First-principles data

MnPbAs (space group P4/nmm, tetragonal) by GGA-PBE → magnetic moment 0.00 Bohr magnetons per atom
PbZrF₈ (space group P4̄, tetragonal) by r²SCAN → magnetic moment 0.00 Bohr magnetons per atom
Mn₂RuPt (space group Fm3̄m, cubic) by GGA-PBE → magnetic moment 0.00 Bohr magnetons per atom
Tl₃BaBr₅ (space group P2₁2₁2₁, orthorhombic) by r2SCAN+rVV10 → magnetic moment 0.00 Bohr magnetons per atom
CsLiCl₂ (space group P3₂21, trigonal) by r2SCAN+rVV10 → magnetic moment 0.00 Bohr magnetons per atom
NaBa2PuO6 (space group P21/c) by r²SCAN (remark: the magnetic order is undecided) → magnetic moment 0.00 Bohr magnetons per atom
BeMo₂O₂(P₂O₇)₂ (space group P4̄2₁c, tetragonal) by r2SCAN+U → magnetic moment 0.00 Bohr magnetons per atom
Ca₂Si₃ (space group P3m1, trigonal) by r²SCAN → magnetic moment 0.00 Bohr magnetons per atom
Y₃ScO₆ (space group R3̄, rhombohedral) by r²SCAN → magnetic moment 0.00 Bohr magnetons per atom
NaMg2InTe4 (space group Pc) by r2SCAN+rVV10 → magnetic moment 0.00 Bohr magnetons per atom
LiYbSb (space group P6̄2m, hexagonal) by r²SCAN → magnetic moment 0.00 Bohr magnetons per atom
Al₂SnTe₄ (space group C2/c, monoclinic) by r2SCAN+rVV10 → magnetic moment 0.00 Bohr magnetons per atom
Sr₂WO₅ (space group P2₁/m, monoclinic) by r²SCAN → magnetic moment 0.00 Bohr magnetons per atom
Ca₉FeO₁₀ (space group R3̄m, rhombohedral) by r2SCAN+U (remark: the magnetic order is undecided) → magnetic moment 0.20 Bohr magnetons per atom
Li₂ThO₃ (space group Immm, orthorhombic) by r²SCAN → magnetic moment 0.00 Bohr magnetons per atom
TaO(AsO₄) (space group P4/n, tetragonal) by r²SCAN → magnetic moment 0.00 Bohr magnetons per atom
LiFeTiO₄ (space group Imma, orthorhombic) by r²SCAN → magnetic moment 0.00 Bohr magnetons per atom [measured: LiFeTiO4 (spinel, Fd-3m): saturation moment per atom 0.011 μB (not the sample quenched from 1000 C)]
Cs6Tl2Pb3Sn4 (space group P1) by r²SCAN → magnetic moment 0.00 Bohr magnetons per atom
KBe₂F₅ (space group C2, monoclinic) by r2SCAN+rVV10 → magnetic moment 0.00 Bohr magnetons per atom
VCoB₅ (space group P3̄m1, trigonal) by r²SCAN → magnetic moment 0.00 Bohr magnetons per atom
Rb₃VCl₅ (space group P6₃/mcm, hexagonal) by r2SCAN+rVV10 → magnetic moment 0.00 Bohr magnetons per atom
C₂N₂S (space group Cmcm, orthorhombic) by r2SCAN+D4 → magnetic moment 0.00 Bohr magnetons per atom
Cu2CrCl5 (space group Cm) by GGA-PBE → magnetic moment 0.38 Bohr magnetons per atom
Ca(HF2)2 (space group I-42d) by GGA-PBE → magnetic moment 0.00 Bohr magnetons per atom
InMo₃Te₃ (space group P6₃/m, hexagonal) by r²SCAN → magnetic moment 0.00 Bohr magnetons per atom
NaLiFeO₃ (space group Fdd2, orthorhombic) by r2SCAN+U (remark: the magnetic order is undecided) → magnetic moment 0.17 Bohr magnetons per atom
NaFeO2 (space group P41212) by r2SCAN+U → magnetic moment 0.00 Bohr magnetons per atom [measured: NaFeO2 (R-3m): saturation moment per atom 1.25 μB (in a saturating field, pulsed-field magnetization to 25 T)]
Y₂Cu₃Be₄ (space group R3̄m, rhombohedral) by GGA-PBE → magnetic moment 0.00 Bohr magnetons per atom
YRh₂Al₂ (space group P4/nmm, tetragonal) by r²SCAN → magnetic moment 0.00 Bohr magnetons per atom
NaCuS (space group P6₃/mmc, hexagonal) by r2SCAN+rVV10 → magnetic moment 0.00 Bohr magnetons per atom
Zr₅Co₄Sb₅ (space group I4̄m2, tetragonal) by r²SCAN → magnetic moment 0.00 Bohr magnetons per atom
PaPtSn (space group P6̄2m, hexagonal) by r²SCAN → magnetic moment 0.38 Bohr magnetons per atom